Calculated properties

* Mo2TeI2 (space group Cmcm): optB86b-vdW heat of formation -0.27 eV/atom
* Mg2WMoN4 (space group Pbcm): DFT-r2SCAN heat of formation -1.07 eV/atom
* Li2Zr3Ta2C4N2 (space group P-3m1): DFT-r2SCAN heat of formation -0.91 eV/atom
* LiTm2PS2 (space group #164): DFT-r2SCAN heat of formation -2.04 eV/atom
* ScGaO3 (space group C2/m): DFT-HSE06 heat of formation -2.86 eV/atom
* Lu2AgO3(OH) (space group #11): DFT-r2SCAN heat of formation -2.60 eV/atom
* NaTaN2 (sodium tantalum nitride) (space group #189): DFT-r2SCAN heat of formation -1.01 eV/atom
* Sb4Te (space group #164): r2SCAN+D4 heat of formation -0.04 eV/atom
* NiAl3V4O16 (nickel aluminum vanadium oxide) (space group #2): r2SCAN+U heat of formation -2.50 eV/atom
* Ca12IrPb4 intermetallic (space group #229): DFT-r2SCAN heat of formation -0.43 eV/atom
* TaAu2 intermetallic (space group #139): DFT-r2SCAN heat of formation -0.09 eV/atom
* NbCoSi (niobium cobalt silicide) (space group #189): DFT-r2SCAN heat of formation -0.59 eV/atom
* V3ReFeSb (vanadium rhenium iron antimonide) (space group #38): DFT-r2SCAN heat of formation -0.19 eV/atom
* HT-LCO: r2SCAN+U heat of formation -1.70 eV/atom [experiment: formation enthalpy -679.6 kJ/mol (powder, 300 K)]
* Y2Tc2O7 (yttrium technetium oxide) (space group #227): DFT-r2SCAN heat of formation -2.75 eV/atom
* Ba6Ge3B4N4 (space group #6): r2SCAN+rVV10 heat of formation -0.94 eV/atom